Computed values

PBEsol gives orthorhombic CsYHgSe$_{3}$ [Cmcm] (+2% isotropic strain within the (001) plane) an average volume per atom of 31.6 A^3/atom. In the lab, unstrained CsYHgSe3 (Cmcm) shows a volume of 30.65 Å³/atom (153 K, diffraction).
PET-OMAD-S+D3(BJ) (machine-learned potential) predicts that h-scandium mononitride has an average volume per atom of 12.8 A^3/atom. Experiment gives ScN (Fm-3m) a volume of 10.94 Å³/atom (diffraction).
PBE gives trigonal AuCu$_{9}$Ga$_{2}$ [P3m1] (-0.8% isotropic strain within the (0001) plane) an average volume per atom of 13.4 A^3/atom.
PET-OMat-S (machine-learned potential) predicts that tetragonal RbPbI$_{2}$Br [P4/mmm] (P = 2 GPa) has an average volume per atom of 44.2 A^3/atom.
SevenNet-l3i5 (machine-learned potential) gives tetragonal Pb$_{2}$HfSnO$_{6}$ [P4/mmm] (P = 4 GPa) an average volume per atom of 13.8 A^3/atom.
EAM (force field) gives trigonal TiTaAl$_{2}$ [P3m1] (+2.4% isotropic strain within the (0001) plane) (remark: doubtful: it relaxed to a cell whose proportions differ from the given one's by over 8%) an average volume per atom of 18.2 A^3/atom.
PBE gives trigonal HfTaNbC$_{3}$ [P3m1] (-2% [0001] uniaxial strain) an average volume per atom of 11.5 A^3/atom.
PET-OMat-S (machine-learned potential) gives cubic strontium gallium tantalate [Fm-3m] an average volume per atom of 12.7 A^3/atom. Experimentally, Sr2GaTaO6 (I4/m) has a volume of 12.27 Å³/atom (298 K, diffraction).
PBEsol gives cubic perovskite strontium cobaltite [Pm-3m] (-2% isotropic strain within the (111) plane) an average volume per atom of 10.5 A^3/atom. As measured, unstrained SrCoO3 (Pm-3m) has a volume of 11.23 Å³/atom (diffraction).
PBEsol gives rhombohedral Sb [R-3m] (at 3 GPa) an average volume per atom of 28.1 A^3/atom. When Sb (R-3m) at ambient pressure is measured, the volume is 29.99 Å³/atom (78 K, diffraction).
PBEsol gives orthorhombic TaNb$_{2}$VO$_{10}$ [Amm2] (-1% isotropic strain within the (100) plane) an average volume per atom of 16.0 A^3/atom.
Tersoff (force field) predicts that SiGe [P21/m] has an average volume per atom of 21.3 A^3/atom.
PBEsol predicts that tetragonal ZrTaN$_{2}$ [P4/mmm] has an average volume per atom of 11.1 A^3/atom.
PET-OMat-S (machine-learned potential) gives tetragonal Rh$_{2}$CoNiAl$_{4}$ [P4/mmm] an average volume per atom of 12.8 A^3/atom.
PBEsol gives orthorhombic La$_{2}$YAl$_{3}$O$_{9}$ [Cmmm] an average volume per atom of 10.5 A^3/atom.
r2SCAN gives orthorhombic silicon dioxide [C222$_{1}$] (-3% isotropic strain within the (100) plane) an average volume per atom of 13.9 A^3/atom. As measured, unstrained SiO2 (C2221) has a volume of 15.08 Å³/atom (diffraction).
PBE gives rhombohedral NiZnSe$_{2}$ [R-3m] (-2.4% isotropic strain within the (0001) plane) an average volume per atom of 17.0 A^3/atom.
PET-OMat-S+D3(BJ) (machine-learned potential) gives trigonal ordered SnS$_{1.75}$Se$_{0.25}$ [P3m1] (+4.5% [0001] uniaxial strain) an average volume per atom of 23.9 A^3/atom.
MACE-MPA-0 (machine-learned potential) predicts that monoclinic TaAsO [P2$_{1}$/c] has an average volume per atom of 15.8 A^3/atom.
PBE gives sinoite (disilicon dinitride oxide) an average volume per atom of 12.1 A^3/atom. Experimentally, it has a volume of 11.76 Å³/atom (diffraction).
r2SCAN predicts that orthorhombic cadmium selenate [Cmcm] has an average volume per atom of 14.3 A^3/atom.
PBE gives trigonal Cd$_{5}$PbS$_{5}$Se [P3m1] (P = 0.5 GPa) an average volume per atom of 27.8 A^3/atom.
LDA predicts that ZrCl4 [P2/c] (+1.5% biaxial strain in the (010) plane) has an average volume per atom of 25.3 A^3/atom. Experiment gives unstrained ZrCl4 (P2/c) a volume of 27.82 Å³/atom (diffraction).
MACE-MPA-0 (machine-learned potential) predicts that rock-salt hafnium mononitride [Fm-3m] (+0.75% isotropic strain within the (001) plane) has an average volume per atom of 11.8 A^3/atom. In experiments on unstrained HfN (Fm-3m), the volume is 11.53 Å³/atom (diffraction).
MACE-MPA-0 (machine-learned potential) gives hexagonal diiron silicide [P6$_{3}$/mmc] an average volume per atom of 11.1 A^3/atom.
PBEsol gives rhombohedral Ni$_{2}$CuSn [R3m] an average volume per atom of 12.9 A^3/atom. In experiments on Ni2CuSn (Fm-3m), the volume is 13.05 Å³/atom (diffraction).
PBE gives Hf2Ge [I4/mcm] (-1.5% biaxial strain in the (100) plane) an average volume per atom of 19.1 A^3/atom.
PET-OMAD-S (machine-learned potential) predicts that HfO2 [Pa-3] has an average volume per atom of 11.2 A^3/atom. Experiment gives HfO2 (P21/c) a volume of 11.53 Å³/atom (diffraction).
PBEsol gives orthorhombic TiIrCoNi [Pmmm] an average volume per atom of 12.2 A^3/atom.
PET-OMat-S (machine-learned potential) gives tetragonal MnGaGe [P4/nmm] an average volume per atom of 15.2 A^3/atom.
PET-OMat-S (machine-learned potential) predicts that trigonal InGa$_{2}$NAs$_{2}$ [P3m1] has an average volume per atom of 21.4 A^3/atom.
PBE predicts that Rb2FBr [P4/mbm] (at 4 GPa) has an average volume per atom of 26.7 A^3/atom.